HSE06+D3 run on In₇Bi₃TlSbS₁₈ (space group Pm) finished: atomic volume = 22.6 Å3/atom
HSE run on In₂Cu₂O₅ (space group Pna2₁) finished: atomic volume = 11.9 Å3/atom [measured: volume = 11.85 Å³/atom (diffraction)]
r2SCAN+rVV10 run on Bi₂Se₃ (space group P2₁/m) finished: atomic volume = 29.1 Å3/atom [measured: Bi2Se3 (R-3m): volume = 28.38 Å³/atom (diffraction)]
r2SCAN+U run on Mo₃Fe₂Cu₂O₁₂ (space group Pbcn) finished: atomic volume = 15.3 Å3/atom
optB86b-vdW run on RuBr₂ (space group P3̄m1) finished: atomic volume = 22.8 Å3/atom
r²SCAN run on rock-salt ZrC (space group Fm3̄m) finished: atomic volume = 13.1 Å3/atom [measured: volume = 12.98 Å³/atom (298 K, diffraction)]
GGA-PBEsol run on Sc₃Lu₂O₇ (space group C2/m) finished: atomic volume = 11.3 Å3/atom
r²SCAN run on CuHf₂C (space group P6₃/mmc) finished: atomic volume = 15.3 Å3/atom
r²SCAN run on Ru₄Ba₅O₁₅ (space group R3̄m) finished: atomic volume = 13.9 Å3/atom
r²SCAN run on MgGd₂GeO₆ (space group P2₁/c) finished: atomic volume = 11.2 Å3/atom
r2SCAN+U run on Hf₈NiBa₁₈O₃₆ (space group I4/mmm) finished: atomic volume = 16.4 Å3/atom
r2SCAN+rVV10 run on Mg₁₀Sb₂Te₇ (space group R3̄m) finished: atomic volume = 26.1 Å3/atom